formula & space group & functional & atomic volume [Å^3/atom] & experimental value \\
\hline
NiSn$_{17}$OSe$_{35}$ & Cm, No. 8 & r2SCAN+rVV10 & 25.7 & - \\
RbGaTe$_{2}$ & I4/mcm, No. 140 & r²SCAN & 34.8 & - \\
beta-ZrNI & - & r2SCAN+D4 & 21.3 & - \\
YRhTe & F-43m & r2SCAN+rVV10 & 22.6 & - \\
GdAl$_{3}$(BO$_{3}$)$_{4}$ & R32, No. 155 & r²SCAN & 9.1 & volume = 9.06 Å³/atom (diffraction) \\
Ti$_{4}$CH$_{3}$ & R$\bar{3}$m, No. 166 & r2SCAN+rVV10 & 9.5 & - \\
Pr$_{6}$Pd$_{13}$Zn$_{4}$ & Im$\bar{3}$m, No. 229 & r²SCAN & 19.6 & - \\
AcRh$_{2}$ & Fd$\bar{3}$m, No. 227 & r²SCAN & 19.8 & - \\